Computed values

We ran r2SCAN+rVV10 on NiAs2O6 (space group P-31m) and found that its volume is 10 Å³ per atom.
When Sn3Ge5 (space group P-43m) is calculated with r²SCAN, the density of states at the Fermi level is 0.025 states/eV per atom.
When WVO4 (space group Pmn21) (+3% (010) biaxial strain, out-of-plane dimension fixed) is calculated with rSCAN, the density of states within about 0.4 eV of the Fermi level is 0.352 states/eV per atom, the spin polarisation near the Fermi level is 52.57 % and the largest spin moment on one atom is 1.794 μB.
When In2TlGaTe4 (space group I222) ((100) biaxial strain, ε = -3.6%) is calculated with HSE, the theoretical band gap is 0.0 eV.
We ran GGA-PBE on Cu2InGaO4 (space group P-3m1) ((10-10) biaxial strain, ε = -2%) and found that its volume is 13 Å³ per atom.
When a 2D form of HfSiTe (isotropic in-plane strain of +2%) is calculated with r²SCAN (remark: without LO-TO splitting), the highest zone-center phonon frequency is 327 cm⁻¹.
We ran optB88-vdW on CdO (space group P42/mnm) and found that its volume is 17 Å³ per atom. Experiment gives CdO (Fm-3m) a volume of 12.94 Å³/atom (diffraction).
We ran PET-OMAD-S (machine-learned potential) on SiGe3O8 (space group C2) (+2% uniaxial deformation along [010]) and found that its energy relative to the unstrained cell is 0.617 meV/atom and its uniaxial stress, positive in tension is 0.719 GPa.
When NbTiO4 (space group P4/mmm) (+1.6% uniaxial deformation along [001]) is calculated with DFT-LDA, the density of states within about 0.2 eV of the Fermi level is 0.717 states/eV per atom, the spin polarisation near the Fermi level is 68.88 % and the largest spin moment on one atom is 0.440 μB.
When hcp Zr (+3% (10-10) biaxial strain, out-of-plane dimension fixed) is calculated with PW91+SOC, the theoretical band gap is 0.0 eV. Experimentally, unstrained Zr (P63/mmc) has a band gap of 0 eV (a metal, no gap).
We ran GGA-PBEsol on thiospinel CuIr2S4 (space group Fd-3m) (-4.5% biaxial strain in the (001) plane, other dimensions held) and found that its theoretical band gap is 0.0 eV. Measurements on unstrained CuIr2S4 (triclinic charge-ordered low-temperature phase, P-1) find a band gap of 0.15 eV (single crystal, infrared reflectance).
When WMoN2 (space group Imm2) ((010) biaxial strain, ε = +1.6%) is calculated with r²SCAN, the density of states within about 0.2 eV of the Fermi level is 0.397 states/eV per atom, the energy relative to the unstrained cell is 8.695 meV/atom and the mean in-plane stress, positive in tension is 8.829 GPa.
We ran BLYP on YCoGa5 (space group P4/mmm) (at p = 3 GPa) and found that its density of states within about 0.2 eV of the Fermi level is 0.294 states/eV per atom.
When ScGaAl2N4 (space group Pm) ((010) biaxial strain, ε = +1.5%) is calculated with GGA-PBE, the mean electron effective mass is 0.31 electron masses.
We ran SevenNet-0 (machine-learned potential) on Mn2Fe3PdNi4 (space group P4mm) (+0.5% uniaxial deformation along [110]) and found that its volume is 12 Å³ per atom.
We ran GGA-PBE on Cu2V2O7 (space group C2/m) (+2.25% [100]/[010] shear strain) and found that its theoretical smallest direct gap is 0.800 eV.
When AlBN2 (space group P3m1) (at p = 4 GPa) is calculated with GW (G0W0 from PBE), the theoretical band gap is 5.6 eV.
When ZnBi2TiO6 (space group P4/mmm) is calculated with SevenNet-0 (machine-learned potential), the volume is 12 Å³ per atom.
We ran GGA-PBE on TaSiC2 (space group P3m1) ((0001) biaxial strain, ε = +0.5%) and found that its density of states within about 0.4 eV of the Fermi level is 0.336 states/eV per atom, its energy relative to the unstrained cell is 0.717 meV/atom and its mean in-plane stress, positive in tension is 1.997 GPa.
We ran GGA-PBE on Cu2ZnSnSe4 (space group I-42m) ((001) biaxial strain, ε = +1.5%) (remark: doubtful) and found that its strain normal to the (001) plane is -1.933 %.
When Al3P2As (space group P3m1) (uniaxial ε_[0001] = +1%, ε⊥ = 0) is calculated with GGA-PBE, the energy relative to the unstrained cell is 1.095 meV/atom and the uniaxial stress, positive in tension is 1.584 GPa.
We ran GGA-PBEsol on CuAl2 (space group Cmmm) and found that its volume is 14 Å³ per atom. Measurements on CuAl2 (I4/mcm) find a volume of 14.96 Å³/atom (diffraction).
We ran r²SCAN on RuAl (space group P4/mmm) (in the unit cell of RuNi) and found that its theoretical band gap is 0.0 eV. Experimentally, unstrained RuAl (Pm-3m) has a band gap of 0 eV (metallic, no gap).
We ran rigid-ion Morse (force field) on BaSrTi2O6 (space group Fm-3m) (uniaxial ε_[111] = +3%, ε⊥ = 0) and found that its lowest optical phonon at the zone centre (negative if imaginary) is 114.8 cm⁻¹.